Calculated properties

r²SCAN-L gives Li3TaS3Te (space group R3m) (remark: doubtful) an effective mass of electrons of 1.96 m_e.

r2SCAN predicts that the Mg-Sc-Ru compound MgSc$_{3}$Ru$_{2}$ (space group P4/mmm) (remark: without LO-TO splitting) has a highest optical phonon frequency at Γ of 309 1/cm.

r2SCAN gives SrYAu2Cu2 (space group P-3m1) a ΔE$_{f}$ of -0.56 eV per atom.

LDA gives Ca2NF (space group R-3m) an average volume per atom of 14.3 Å³ per atom.

PBEsol+U gives Li$_{4}$AuNI$_{2}$ (space group Immm) (remark: doubtful) a mean clamped-ion dielectric constant of 5.521 and a direction-averaged n(0) of 2.350.

r2SCAN predicts that Be$_{4}$Te$_{3}$O (space group P-43m) has a ΔE$_{f}$ of -0.66 eV per atom.

r2SCAN gives calcium zirconium nitride (CaZrN$_{2}$) (space group R-3m) an average volume per atom of 13.3 Å³ per atom.

r2SCAN gives rubidium copper iodide (Rb$_{3}$CuI$_{2}$) (space group Immm) (remark: doubtful) an effective mass of electrons of 1.13 m_e.

PBEsol predicts that Al$_{6}$P$_{2}$AsSb$_{3}$ (space group P3m1) has a K$_{0}$ of 64 GPa.

MACE-MPA-0 (machine-learned potential) predicts that Ba2ZrGeO6 (space group P4/mmm) (remark: without LO-TO splitting) has a highest optical phonon frequency at Γ of 668 1/cm.

PBEsol predicts that Rb3TeH (space group Pm-3m) has a calculated bandgap of 2.64 eV.

PBEsol gives cadmium magnesium oxide (Cd$_{2}$Mg$_{5}$O$_{7}$) (space group R3m) a min. optical phonon freq. at Γ (imag. as negative) of 33.07 1/cm.

GW (G0W0@r²SCAN) gives Sr2CdS3 (space group Immm) a calculated minimum direct energy gap of 3.446 eV.

PBEsol predicts that Cd$_{3}$HgZn$_{2}$Te$_{5}$Se (space group Cm) has a ΔE$_{f}$ of -0.36 eV per atom.

r²SCAN+D3(BJ) predicts that 2H-WS$_{2}$ (space group P6$_{3}$/mmc) has a length of lattice vector a of 3.169 Å, a c-axis length of 12.39 Å, a mass density of 7.641 g cm⁻³, a mean NN distance of 2.405 Å, a minimum first-shell distance around S of 2.405 Å and a longest center-to-vertex distance in the S coordination polyhedron of 2.405 Å. As measured, it has a = 3.154, c = 12.362 Å (tungstenite) and a density of 7.6 g/cm³ (hexagonal, 298 K).

SOGGA11 gives scandium gallium fluoride (ScGaF$_{6}$) (space group Fm-3m) an average volume per atom of 16.1 Å³ per atom.

PBEsol predicts that cesium silver osmium oxide (CsAgOsO$_{4}$) (space group I-4) (constrained to the CsNaOsO$_{4}$ lattice) (remark: without LO-TO splitting) has a highest optical phonon frequency at Γ of 853 1/cm.

PET-OMat-S (machine-learned potential) predicts that Be2SSe (space group P-4m2) (at 8 GPa) has an average volume per atom of 14.6 Å³ per atom.

HSE06 predicts that the Ba-Pt-Zn compound BaPt$_{2}$Zn$_{2}$ (space group I4/mmm) has a DOS near E$_{F}$ (about ±0.2 eV) of 0.267 states/eV per atom, a Hill shear modulus of 27.21 GPa, a Young's modulus (Voigt–Reuss–Hill average) of 73.65 GPa, an elastic constant C$_{11}$ of 113.5 GPa, an elastic constant C$_{12}$ of 54.99 GPa and an elastic constant C$_{13}$ of 76.05 GPa.

rVV10 gives ordered Zr$_{0.5}$Ti$_{0.5}$Te$_{2}$ (space group P2/m) ([001] axis strained uniaxially by -3%) an average volume per atom of 29.2 Å³ per atom.

DD-PBE0 predicts that thallium tantalum fluoride (TlTaF$_{6}$) (space group R-3) has a calculated bandgap of 9.06 eV.

LDA gives hafnium platinum silicide (HfPtSi) (space group Imm2) an average volume per atom of 15.9 Å³ per atom. Experimentally, HfPtSi (Pnma) has a volume of 15.91 Å³/atom (diffraction).

MACE-MPA-0 (machine-learned potential) predicts that Si$_{2}$Sn (space group P4/nmm) has an average volume per atom of 24.6 Å³ per atom.

HSE06 predicts that WZ AlAs (pressurized to 2 GPa) has a calculated bandgap of 2.42 eV. Experiment gives AlAs (zincblende, F-43m) at ambient pressure a band gap of 2.13 eV (300 K).

rVV10 gives C2BrNO (space group P-1) (at 1.5 GPa) (remark: without LO-TO splitting) a highest optical phonon frequency at Γ of 2212 1/cm.

HSE06 predicts that SrY2Al9 (space group R-3m) (remark: doubtful: it includes the strain energy of another functional's geometry) has a ΔE$_{f}$ of -0.37 eV per atom.

rMS-RPBEl gives KInMoWO$_{8}$ (space group P3m1) (remark: doubtful) a directionally averaged hole effective mass (harmonic mean) of 3.139 m_e.

SevenNet-l3i5 (machine-learned potential) gives calcium zinc copper oxide (Ca$_{4}$ZnCuO$_{6}$) (space group C2/m) a min. optical phonon freq. at Γ (imag. as negative) of 66.93 1/cm.

HISS predicts that Pt$_{2}$Cu$_{2}$AsPS$_{4}$ (space group Cm) has an average volume per atom of 16.8 Å³ per atom.

LDA predicts that InAl$_{3}$N$_{3}$P (space group Pm) has an average volume per atom of 13.4 Å³ per atom.

HSE06 predicts that lithium nickel antimonide (LiNi$_{4}$Sb) (space group F-43m) has a DOS near E$_{F}$ (about ±0.2 eV) of 0.481 states/eV per atom.

r²SCAN+SOC predicts that the Ti-Pt-Al compound TiPt$_{4}$Al$_{3}$ (space group P4/mmm) has a calculated bandgap of 0.00 eV.